First-principles data

When α-Mg2GeO4 is calculated with DFT-HSE06, the computed smallest direct gap is 5.45 eV. As measured, Mg2GeO4 (spinel, Fd-3m) has an optical gap of 5.1 eV (film, spectroscopic ellipsometry).
When AgHg2BSe4 (space group I-4, #82) is calculated with DFT-HSE06, the computed smallest direct gap is 0.67 eV.
We ran DFT-HSE06 on Pr2WN4 (space group Fddd, #70) (remark: 4f levels left out) and found that its computed smallest direct gap is 2.33 eV and its computed band gap with SOC is 2.14 eV.
When Al2CS (space group Pna21, #33) is calculated with DFT-HSE06, the computed smallest direct gap is 3.65 eV.
When BaInF5 (space group P212121) is calculated with DFT-HSE06, the computed smallest direct gap is 6.53 eV.
When HgMoO4 (space group C2/c) is calculated with DFT-HSE06, the computed smallest direct gap is 3.84 eV.
When Bi3InTe6 (space group R3m, #160) is calculated with DFT-HSE06, the computed smallest direct gap is 0.95 eV and the computed band gap with SOC is 0.00 eV.
We ran DFT-HSE06 on Rb2Mo3O10 (space group C2/c, #15) and found that its computed smallest direct gap is 4.97 eV.
We ran DFT-r2SCAN on Zn2TiO4 (space group P4322, #95) and found that its computed smallest direct gap is 2.79 eV. When Zn2TiO4 (cubic inverse spinel, Fd-3m) is measured, the optical gap is 3.56 eV (direct Tauc plot, phase assigned within multiphase powder, diffuse reflectance Tauc plot).
When Hf3SnO8 (space group P2, #3) is calculated with DFT-HSE06, the computed smallest direct gap is 5.63 eV.
When Os2Ge3 (space group P-4c2, #116) is calculated with DFT-HSE06, the computed smallest direct gap is 1.37 eV and the computed band gap with SOC is 1.29 eV.
When Sr2YTaO6 (space group P21/c) is calculated with DFT-HSE06, the computed smallest direct gap is 5.53 eV. In the lab, it shows an optical gap of 4.7 eV (at room temperature, from the onset of optical absorption).
We ran DFT-HSE06 on Lu2ZrO5 (space group P-1) and found that its computed smallest direct gap is 5.17 eV.
When Ta2VS6 (space group Cm, #8) is calculated with DFT-HSE06, the computed smallest direct gap is 1.09 eV.
When LiCr(CO3)2 (space group R-3, #148) is calculated with r²SCANh, the computed smallest direct gap is 4.45 eV, the D_calc is 3.32 g/cc and the energy relative to the most stable decomposition products is -60 meV atom⁻¹.
When Sr3CaMg8(PO4)8 (space group P-3) is calculated with PBE0, the computed smallest direct gap is 7.51 eV, the D_calc is 2.91 g/cc and the energy relative to the most stable decomposition products is 8 meV atom⁻¹.